LiNb3O8 [P21/c] | r2SCANh | formation energy per atom: -2.9 eV atom⁻¹
InSb<sub>2</sub>S<sub>4</sub>Cl [C2/m] | r2SCAN+rVV10, corrected for spin-orbit coupling | formation energy per atom: -0.6 eV atom⁻¹
β1-trinickel silicide | r²SCAN | single-crystal elastic constant C33: 349 GPa | single-crystal elastic constant C44: 150 GPa | single-crystal elastic constant C66: 150 GPa
L12 Pt<sub>3</sub>Cr [Pm-3m] | PET-OMat (a learned potential that was trained on PBE), at its own relaxed structure and not DFT's | formation energy per atom: -0.3 eV atom⁻¹
Cs2AgVS4 [Fddd] | r²SCAN | formation energy per atom: -1.2 eV atom⁻¹
half-Heusler titanium nickel tin | r²SCAN | single-crystal elastic constant C44: 72.5 GPa | single-crystal elastic constant C66: 72.5 GPa
rock-salt rubidium bromide [Fm-3m], structure relaxed with r2SCAN+rVV10 | AFQMC (remark: in a supercell of 8 atoms, carried to the infinite crystal by the RPA) | atomic volume: 40 Å3/atom; vs experiment: volume 40.65 Å³/atom (diffraction)
rock-salt NaBr [Fm-3m], on the r2SCAN+rVV10 structure | r2SCANh | computed min. direct gap: 5.70 eV; vs experiment: band gap 7.1 eV
natisite-type TiLi<sub>2</sub>GeO<sub>5</sub> | B3LYP | formation energy per atom: -2.6 eV atom⁻¹
TiBr4 [Pa-3] | BEEF-vdW, with its ensemble's spread | formation energy per atom: -1.3 eV atom⁻¹; vs experiment: formation enthalpy -620 kJ/mol
SnTiRh<sub>2</sub> [I4/mmm] | MACE-MPA-0 (a learned potential that was trained on PBE), at its own relaxed structure and not DFT's | atomic volume: 16 Å3/atom
Hf<sub>3</sub>Si<sub>2</sub> [P4/mbm] | r2SCAN0 | atomic volume: 18 Å3/atom
trigonal tellurium, structure relaxed with r2SCAN+rVV10 | HSE | computed band gap E<sub>g</sub>: 0.6 eV; vs experiment: band gap 0.33 eV (0 K)
hexagonal pentatitanium trisilicide | r2SCAN+D4 | net magnetic moment μ: 0.0 μB per atom
B20 manganese monosilicide | vdW-DF3-opt2 | net magnetic moment μ: 0.5 μB per atom; vs experiment: saturation moment per atom 0.2 μB (magnetization measurement)
samarium aluminate [Pnma] | revPBE+D3 | single-crystal elastic constant C33: 376 GPa | single-crystal elastic constant C44: 140 GPa | single-crystal elastic constant C66: 143 GPa
molybdenum antimonide [Im-3m] | r2SCANh | atomic volume: 22 Å3/atom
o-lithium borohydride | HSEsol | atomic volume: 8 Å3/atom
strontium pyroniobate [Cmc2<sub>1</sub>] | r2SCANh | static k value: 46; vs experiment: static permittivity 42 (at 100 kHz)
CuBa<sub>2</sub>TeO<sub>6</sub> [C2/m] | r2SCAN+U (remark: in its own antiferromagnetic order) | net magnetic moment μ: 0.0 μB per atom
iseite (Mo<sub>3</sub>Mn<sub>2</sub>O<sub>8</sub>) | SCAN | net magnetic moment μ: 0.0 μB per atom
chromite (FeCr<sub>2</sub>O<sub>4</sub>) | BEEF-vdW | cell parameter a: 8.450 Å; vs experiment: a = 8.361 Å (spinel)
In<sub>3</sub>Gd [Pm-3m] | DFT-LDA | μ<sub>spin</sub>(Gd): 6.97 μ_B
half-Heusler ZrCoSb [F-43m] | revPBE | speed of sound for longitudinal waves: 5.42 km s⁻¹ | shear-wave speed: 3.11 km s⁻¹ | characteristic Debye temperature Θ: 383 K; vs experiment: longitudinal speed of sound 5.488 km/s (half-Heusler, ceramic), transverse speed of sound 3.12 km/s (give or take 0.22, at room temperature, by ultrasonic pulse-echo, on a polycrystal), Debye temperature 392 K (polycrystal, from elastic constants, from speeds of sound)